Simulation summary

PBE+D3(BJ) run on InS6Sb3 (space group R3m) finished: ρ = 4.797 g/cm3, average nearest-neighbor distance = 2.671 Å, lattice parameter a = 3.871 Å, lattice constant c = 53.82 Å, mean distance between the S site and its first-shell neighbors = 2.743 Å
DFT-r2SCAN run on Ba3HfO9Sn2 (space group P4/mmm) finished: ρ = 7.554 g/cm3, average nearest-neighbor distance = 2.240 Å, lattice parameter a = 4.151 Å, lattice constant c = 12.40 Å, ⟨d⟩ from the Sn site to its 5 NNs = 2.070 Å
DFT-PBE run on InO2SbSe2 (space group Cmmm) finished: ρ = 5.869 g/cm3, average nearest-neighbor distance = 2.291 Å, lattice parameter a = 6.804 Å, lattice constant b = 9.903 Å, lattice constant c = 3.582 Å, ⟨d⟩ from the Se site to its 2 NNs = 2.614 Å
DFT-PBE run on BaNiF4 (space group Cmc21) finished: ρ = 4.959 g/cm3, average nearest-neighbor distance = 2.115 Å, lattice parameter a = 4.200 Å, lattice constant b = 14.76 Å, lattice constant c = 5.880 Å, ⟨d⟩ from the Ni site to its 6 NNs = 2.043 Å; vs experimental value: a = 4.14 Å (on the paper's own axes)
DFT-PBEsol run on HfO3Pb (space group I4/m) finished: ρ = 8.688 g/cm3, average nearest-neighbor distance = 2.013 Å, lattice parameter a = 12.98 Å, lattice constant c = 3.934 Å, shortest Pb–X distance (X any atom) = 2.228 Å
DFT-PBEsol run on defect chalcopyrite HgIn2Se4 finished: ρ = 6.291 g/cm3, average nearest-neighbor distance = 2.611 Å, lattice parameter a = 5.846 Å, lattice constant c = 11.53 Å, ⟨d⟩ from the Hg site to its 4 NNs = 2.667 Å; vs experimental value: density 6.26 g/cm³ (defect chalcopyrite, 298 K), a = 5.764, c = 11.8 Å
DFT-PBEsol run on Cu2In2SbSn (space group P-4m2) finished: ρ = 7.715 g/cm3, average nearest-neighbor distance = 2.751 Å, lattice parameter a = 4.508 Å, lattice constant c = 6.325 Å, ⟨d⟩ from the Cu site to its 8 NNs = 2.753 Å
DFT (LDA) run on S (space group P3_121) finished: ρ = 2.555 g/cm3, average nearest-neighbor distance = 2.086 Å, lattice constant c = 4.435 Å, ⟨d⟩ from the S site to its 2 NNs = 2.086 Å; vs experimental value: S (Fddd): density 2.06 g/cm³ (specific gravity)
DFT-PBEsol run on AlN6Sc5 (space group P-6m2) finished: ρ = 3.676 g/cm3, average nearest-neighbor distance = 2.098 Å, lattice parameter a = 3.647 Å, lattice constant c = 13.17 Å, ⟨d⟩ from the Sc site to its 4 NNs = 2.126 Å
DFT-PBE run on Ti (space group P6/mmm) finished: ρ = 4.634 g/cm3, average nearest-neighbor distance = 2.707 Å, lattice parameter a = 4.581 Å, lattice constant c = 2.831 Å, shortest Ti–X distance (X any atom) = 2.645 Å; vs experimental value: a = 4.627, c = 2.83 Å (polycrystal, X-ray diffraction); Ti (hexagonal, P63/mmc): density 4.54 g/cm³
DFT-PBE run on α-NaFeO2-type InLiSe2 finished: ρ = 5.246 g/cm3, average nearest-neighbor distance = 2.799 Å, lattice parameter a = 3.957 Å, lattice constant c = 19.59 Å, shortest In–X distance (X any atom) = 2.790 Å; vs experimental value: InLiSe2 (orthorhombic, Pna21): density 4.47 g/cm³
DFT-PBEsol run on AsIMg2 (space group P3m1) finished: ρ = 3.943 g/cm3, average nearest-neighbor distance = 2.694 Å, lattice parameter a = 4.117 Å, lattice constant c = 7.183 Å, mean distance between the Mg site and its first-shell neighbors = 2.805 Å
DFT-PBE run on O10PTaV2 (space group Pm) finished: ρ = 4.150 g/cm3, average nearest-neighbor distance = 1.687 Å, lattice parameter a = 4.617 Å, lattice constant b = 3.668 Å, lattice constant c = 11.20 Å, β angle of the conventional unit cell = 92.35 deg
PBE+D3(BJ) run on MoNbS2Se2 (space group Pm) finished: ρ = 5.963 g/cm3, average nearest-neighbor distance = 2.462 Å, lattice parameter a = 5.693 Å, lattice constant b = 3.286 Å, lattice constant c = 12.23 Å, β angle of the conventional unit cell = 90.50 deg
DFT-PBE run on NbO6Zr2 (space group P-3m1) finished: ρ = 6.325 g/cm3, average nearest-neighbor distance = 2.177 Å, lattice parameter a = 3.582 Å, lattice constant c = 8.775 Å, ⟨d⟩ from the Nb site to its 8 NNs = 2.169 Å
DFT-PBEsol run on SnSi3 (space group P-4m2) finished: ρ = 3.624 g/cm3, average nearest-neighbor distance = 2.434 Å, lattice parameter a = 4.026 Å, lattice constant c = 5.737 Å, ⟨d⟩ from the Sn site to its 4 NNs = 2.556 Å